Simulation summary

[RPBE] B1 rubidium fluoride (remark: without LO-TO splitting): highest phonon wavenumber at q = 0 (without LO–TO splitting) = 108 cm⁻¹ [experiment: highest zone-centre phonon 156 cm⁻¹ (far-infrared reflection)]
[DFT-PBEsol] calomel (mercurous chloride) (remark: without LO-TO splitting): highest phonon wavenumber at q = 0 (without LO–TO splitting) = 270 cm⁻¹ [experiment: highest zone-centre phonon 270 cm⁻¹ (A1g symmetric Hg-Cl stretch, Raman)]
[r²SCAN+rVV10] cubic boron nitride (BN) (space group F-43m, no. 216) (remark: without LO-TO splitting): highest phonon wavenumber at q = 0 (without LO–TO splitting) = 1047 cm⁻¹ [experiment: highest zone-centre phonon 1055 cm⁻¹ (zinc blende, UV Raman)]
[r²SCAN0] ilmenite-type cobalt titanate (remark: without LO-TO splitting): highest phonon wavenumber at q = 0 (without LO–TO splitting) = 735 cm⁻¹ [experiment: highest zone-centre phonon 693 cm⁻¹ (ilmenite, single crystal, 300 K, polarized Raman scattering)]
[PBE0] orthorhombic cesium sulfate (remark: without LO-TO splitting): highest phonon wavenumber at q = 0 (without LO–TO splitting) = 1163 cm⁻¹
[PBE+D3] spinel CdCr2O4 (space group Fd-3m) (remark: without LO-TO splitting): highest phonon wavenumber at q = 0 (without LO–TO splitting) = 659 cm⁻¹ [experiment: highest zone-centre phonon 647 cm⁻¹ (cubic spinel, single crystal, 290 K, Raman scattering)]
[rev-vdW-DF2] orthorhombic potassium thioantimonate (remark: without LO-TO splitting): highest phonon wavenumber at q = 0 (without LO–TO splitting) = 356 cm⁻¹ [experiment: highest zone-centre phonon 390 cm⁻¹ (powder, Raman)]
[r²SCAN, harmonic] xenotime thulium phosphate (remark: without LO-TO splitting): highest phonon wavenumber at q = 0 (without LO–TO splitting) = 1069 cm⁻¹ [experiment: highest zone-centre phonon 1065 cm⁻¹ (single crystal, 295 K, polarised Raman scattering)]
[revPBE] calcite-type iron borate (remark: without LO-TO splitting): highest phonon wavenumber at q = 0 (without LO–TO splitting) = 1149 cm⁻¹
[r²SCAN+D3] fluorite CdF2 (space group Fm-3m) (remark: without LO-TO splitting): highest phonon wavenumber at q = 0 (without LO–TO splitting) = 318 cm⁻¹ [experiment: highest zone-centre phonon 315 cm⁻¹ (300 K, Raman scattering)]
[r²SCAN0] rhombohedral Sb2Te3 (space group R-3m) (remark: without LO-TO splitting): highest phonon wavenumber at q = 0 (without LO–TO splitting) = 182 cm⁻¹ [experiment: highest zone-centre phonon 165 cm⁻¹ (rhombohedral, Raman spectroscopy)]
[BLYP] rock salt rubidium chloride (remark: without LO-TO splitting): highest phonon wavenumber at q = 0 (without LO–TO splitting) = 95 cm⁻¹ [experiment: RbCl (Fm-3m): highest zone-centre phonon 118 cm⁻¹ (film, far-infrared transmission)]
[BEEF-vdW] Rb2ZrF6 (space group P-3m1) (remark: without LO-TO splitting): highest phonon wavenumber at q = 0 (without LO–TO splitting) = 545 cm⁻¹
[optB86b-vdW] SbSeI (space group Pnma) (remark: without LO-TO splitting): highest phonon wavenumber at q = 0 (without LO–TO splitting) = 203 cm⁻¹ [experiment: SbSeI (Pnma): highest zone-centre phonon 207 cm⁻¹ (film, Raman)]
[vdW-DF-cx] chalcopyrite ZnSnP2 (space group I-42d) (remark: without LO-TO splitting): highest phonon wavenumber at q = 0 (without LO–TO splitting) = 349 cm⁻¹
[vdW-DF3-opt2] 9R-barium ruthenate (remark: without LO-TO splitting): highest phonon wavenumber at q = 0 (without LO–TO splitting) = 657 cm⁻¹ [experiment: highest zone-centre phonon 625 cm⁻¹ (9-layer polytype, single crystal, 300 K, Raman scattering)]
[vdW-DF-cx] mcconnellite (cuprous chromite) (remark: without LO-TO splitting): highest phonon wavenumber at q = 0 (without LO–TO splitting) = 682 cm⁻¹ [experiment: highest zone-centre phonon 703 cm⁻¹ (3-layer polytype, powder, Raman)]
[RPBE] YLF (YLF) (remark: without LO-TO splitting): highest phonon wavenumber at q = 0 (without LO–TO splitting) = 414 cm⁻¹ [experiment: highest zone-centre phonon 447 cm⁻¹ (Raman)]
[PET-OMat, harmonic, on a structure that the potential relaxed and DFT didn't] wurtzite indium nitride (space group P63mc, no. 186) (remark: without LO-TO splitting): highest phonon wavenumber at q = 0 (without LO–TO splitting) = 537 cm⁻¹ [experiment: InN (F-43m): highest zone-centre phonon 457 cm⁻¹ (film, Raman scattering)]
[rev-vdW-DF2] rock-salt NaBr (space group Fm-3m) (remark: without LO-TO splitting): highest phonon wavenumber at q = 0 (without LO–TO splitting) = 139 cm⁻¹ [experiment: NaBr (Fm-3m): highest zone-centre phonon 135 cm⁻¹ (film, far-infrared transmission)]
[revPBE+D3] alpha-sodium iridate (remark: without LO-TO splitting): highest phonon wavenumber at q = 0 (without LO–TO splitting) = 538 cm⁻¹
[HSEsol] perovskite KMgF3 (space group Pm-3m) (remark: without LO-TO splitting): highest phonon wavenumber at q = 0 (without LO–TO splitting) = 477 cm⁻¹ [experiment: highest zone-centre phonon 457 cm⁻¹ (at room temperature, by far-infrared reflectivity, on a single crystal)]
[LAK] spinel zinc thiochromite (space group Fd-3m, no. 227) (remark: without LO-TO splitting): highest phonon wavenumber at q = 0 (without LO–TO splitting) = 378 cm⁻¹
[LAK] hcp zinc (remark: without LO-TO splitting): highest phonon wavenumber at q = 0 (without LO–TO splitting) = 172 cm⁻¹ [experiment: highest zone-centre phonon 4.57 THz (hcp, 80 K, Γ3+ mode)]
[LAK] rock-salt RbI (space group Fm-3m) (remark: without LO-TO splitting): highest phonon wavenumber at q = 0 (without LO–TO splitting) = 82 cm⁻¹ [experiment: RbI (Fm-3m): highest zone-centre phonon 76 cm⁻¹ (film, far-infrared transmission)]
[DFT (r2SCAN)] wolframite nickel tungstate (remark: without LO-TO splitting): highest phonon wavenumber at q = 0 (without LO–TO splitting) = 874 cm⁻¹ [experiment: highest zone-centre phonon 891 cm⁻¹ (wolframite, monoclinic, powder, Raman)]
[PET-OMat, harmonic, on a structure that the potential relaxed and DFT didn't] cubic lithium hydride (LiH) (space group Fm-3m, no. 225) (remark: without LO-TO splitting): highest phonon wavenumber at q = 0 (without LO–TO splitting) = 604 cm⁻¹ [experiment: highest zone-centre phonon 592 cm⁻¹ (zone-centre TO phonon)]
[hybrid DFT (HSE06)] rock-salt KBr (space group Fm-3m) (remark: without LO-TO splitting): highest phonon wavenumber at q = 0 (without LO–TO splitting) = 105 cm⁻¹ [experiment: KBr (Fm-3m): highest zone-centre phonon 115 cm⁻¹ (film, far-infrared transmission)]
[DFT-PBEsol] Nb2AlC MAX phase (space group P63/mmc) (remark: without LO-TO splitting): highest phonon wavenumber at q = 0 (without LO–TO splitting) = 656 cm⁻¹
[HSE06+D3] inverse spinel nickel ferrite (space group Imma, no. 74) (remark: D3 may have made this false; without LO-TO splitting): highest phonon wavenumber at q = 0 (without LO–TO splitting) = 732 cm⁻¹ [experiment: NiFe2O4 (spinel, Fd-3m): highest zone-centre phonon 700 cm⁻¹ (powder, Raman)]
[PBEsol, harmonic, on the crystal relaxed again in that] T′-Nd2CuO4 (space group I4/mmm) (remark: without LO-TO splitting): highest phonon wavenumber at q = 0 (without LO–TO splitting) = 513 cm⁻¹ [experiment: highest zone-centre phonon 511 cm⁻¹ (tetragonal T' structure, single crystal, infrared reflectivity)]
[hybrid DFT (HSE06)] sphalerite (zinc sulfide) (remark: without LO-TO splitting): highest phonon wavenumber at q = 0 (without LO–TO splitting) = 271 cm⁻¹ [experiment: highest zone-centre phonon 277.5 cm⁻¹ (16 K, Raman scattering)]